formula	space group	system	lab value	method	remark	calculated bandgap [eV]
Lu3B5O12	Pmna	-	-	DFT-HSE06	-	7.17
RuBr2 (ruthenium dibromide)	P-3m1	-	-	DFT-HSE06	-	2.43
CsDySb2TeSe4	Pnma	-	-	DFT-HSE06	4f levels left out	1.33
Cd4OS3	Pmn21	-	-	DFT-HSE06	-	1.77
Ba8Hf3Zr5O24	Pm-3m	-	-	DFT-HSE06	-	4.84
K2PdH6	Fm-3m	-	-	DFT-HSE06	-	4.36
ordered SnSe0.5S0.5	Pmc21	-	-	DFT-HSE06	-	1.03
Si4BC4P	R3m	start: HSE06	-	GW (G₀W₀@HSE06)	-	2.12
Li3Zr4Ni4In3Pb	R3m	-	-	DFT-HSE06	-	0.63
LiLa2VO6	P-1	-	-	DFT-HSE06	-	4.47
antiperovskite Sr3SbN	Pm-3m	-	optical gap 1.15 eV (at an unstated temperature, by diffuse reflectance, on a powder)	DFT-HSE06	-	0.95
Ba2AlNbO6 (barium aluminum niobate)	Fm-3m	-	-	DFT-r2SCAN	-	3.48
TlHg3Cd3GeSb3Se12	R3	-	-	DFT-HSE06	-	2.37
AlTiSbO6	P42nm	-	-	TASK	-	2.50
Lu2Ni2O7	Fd-3m	-	-	r2SCAN+U	-	0.80
LaSc2O4	Cmcm	-	-	DFT-r2SCAN	-	0.00